Calculated properties

With revPBE+D3(BJ), we obtain for a sheet of SnSSe (P21/m) (1 layer) a calculated bandgap energy of 0.99 eV. Experimentally, SnSSe (alloy, P-3m1) has a band gap of 1.59 eV (nanostructure, diffuse reflectance).
Calculations on a (100)-oriented surface of ordered Sn<sub>0.5</sub>Ge<sub>0.5</sub>O<sub>2</sub> (P-42<sub>1</sub>m) (9.2 Å film) with PBE0@PBE yield an electron affinity (EA) of 5.74 eV.
Calculations on the point defect Vac<sub>C</sub><sup>0</sup> in Hf<sub>2</sub>CN (R-3m) (28-atom cell, from the pure elements) with MACE-MPA-0 (machine-learned potential) yield a ΔE<sub>f</sub> of 2.15 eV.
With DFT-r2SCAN, we obtain for the point defect Vac<sub>S</sub><sup>0</sup> in Mg<sub>4</sub>SSe<sub>2</sub>Te (Cm) (32-atom cell) an average outward movement of the atoms coordinating the defect site of -0.176 Å and a displacement d<sub>max</sub> of the most displaced host atom of 0.323 Å.
Calculations on a (110)-oriented surface of L10 NiFe (P4/mmm) (5.2 Å film) with DFT-PBEsol yield a density of states N(E) averaged over approximately E<sub>F</sub> ± 0.2 eV of 1.028 states/eV per atom, a DOS spin polarization near E<sub>F</sub> of -59.54 % and a largest on-site spin moment of 2.926 Bohr magnetons.
Calculations on the (100) surface of PdNiGe2 (Pmn21) (14.3 Å film) with DFT-r2SCAN yield a surface energy σ of 1.36 J/m².
With LAK, we obtain for CoNi<sub>3</sub>Si<sub>8</sub> (Pmmm) (remark: doubtful: it includes the strain energy of another functional's geometry) a formation energy of -0.22 eV per atom.
With DFT (LDA), we obtain for a sheet of LaTe3 (Cmcm) (1 layer) a WF of 5.37 eV. As measured, LaTe3 (Cmcm) has a work function of 4.7 eV (film, 20 nm, (010) face, Kelvin probe force microscopy immediately after exfoliation).
With PW91, we obtain for a (110) slab of NaBi (about 12 Å thick ({100} on the underlying cubic axes), with Cd for the outermost Na) (remark: doubtful) a density of states N(E) averaged over approximately E<sub>F</sub> ± 0.2 eV of 0.362 states/eV per atom.
With DFT-PBE, we obtain for a (11-20)-oriented surface of ordered Mg<sub>0.75</sub>Zn<sub>0.25</sub>O (P3m1) (6.6 Å film) a calculated lowest direct bandgap of 2.339 eV.
With DFT-PBEsol, we obtain for C substituting for N (site 3 of 4) in Y6InAlN8 (C2/m) (6.25% C) a lattice parameter a of 21.67 Å, a unit cell dimension b of 3.416 Å, a c-axis lattice parameter of 5.863 Å, a mean distance between the dopant and its 6 nearest neighbours of 2.378 Å and a relative change in mean atomic volume of 1.350 %.
Calculations on HfVSe<sub>4</sub> (C2/m) with rev-vdW-DF2 yield a lattice parameter a of 13.66 Å, a unit cell dimension b of 3.561 Å, a c-axis lattice parameter of 6.185 Å, a crystallographic density D<sub>x</sub> of 6.738 g cm⁻³, a mean nearest-neighbour (NN) spacing of 2.561 Å and a cell angle beta (conventional cell) of 116.7 degrees.